First-principles data

Task: estimate the r²SCAN+rVV10 result for CaPbI4 (calcium lead iodide) (P2/m).
Answer: volume 41.4 Å³ per atom

Task: estimate the PET-MAD-S 1.6 (machine-learned potential) result for Cd10SeSTe8 (Pm).
Answer: volume 33.5 Å³ per atom

Q: What does PET-OMat-S (machine-learned potential) give for Zn2PI (P3m1)?
A: The volume is 28.0 Å³ per atom.

Q: What does MACE-MPA-0 (machine-learned potential) give for Li2Zn2AsP (P-4m2)?
A: The volume is 16.8 Å³ per atom.

Q: What does MACE-MPA-0 (machine-learned potential) give for MnP-type NiSi?
A: The volume is 12.1 Å³ per atom.
As measured, NiSi (Pnma) has a volume of 12.15 Å³/atom (diffraction).

Q: What does r2SCAN give for In (I4/mmm)?
A: The volume is 26.3 Å³ per atom.
In the lab, it shows a volume of 26.02 Å³/atom (diffraction).

Q: What does PET-MAD-S 1.6 (machine-learned potential) give for ordered GaP0.5As0.5 (Cm)?
A: The volume is 21.5 Å³ per atom.

Task: estimate the PBE+D3(BJ) result for ZrSeTe (P3m1).
Answer: volume 26.5 Å³ per atom

Q: What does PBE give for BaCaCu4O4 (I-4m2)?
A: The volume is 15.5 Å³ per atom.

Q: What does PBEsol give for Cd9ZnHg2S12 (cadmium zinc mercury sulfide) (Cm)?
A: The volume is 24.4 Å³ per atom.

Task: estimate the PET-OMat-S (machine-learned potential) result for Hg5Se2Te3 (Imm2).
Answer: volume 34.4 Å³ per atom

Q: What does r2SCAN give for In4AsP2Sb (P-42m)?
A: The volume is 28.6 Å³ per atom.